compound  space group  system  functional  remark  result  measured
YF3  P63cm  -  r²SCAN  has imaginary modes  ε_inf 2.66; refractive index 1.63; birefringence 0.010; sub-bandgap reflectance 0.057; electronic contribution to the polarizability 3.90 Å³ per formula unit; largest ω_LO among the polar modes 505 1/cm  YF3 (Pnma): electronic permittivity = 2.289 (along a, 295 K, polarized infrared reflectance), refractive index = 1.46 (at 2500 nm)
CsCdAuS2  Cmme  -  r2SCAN and r2SCAN+rVV10  -  ε_inf 4.87; ionic dielectric constant 4.72; refractive index 2.21; birefringence 0.254; sub-bandgap reflectance 0.142; electronic contribution to the polarizability 18.6 Å³ per formula unit  -
AgCd2InS4  Cm  at 300 K  r2SCAN+rVV10  -  frequency below which phonons contribute 50% of κ_L 45 1/cm; frequency below which phonons contribute 90% of κ_L 111 1/cm  -
Cu₂MgSiSe₂S₂  C2  -  HSE  -  ε_inf 5.94; refractive index 2.44; birefringence 0.088; sub-bandgap reflectance 0.175; electronic contribution to the polarizability 24.0 Å³ per formula unit  -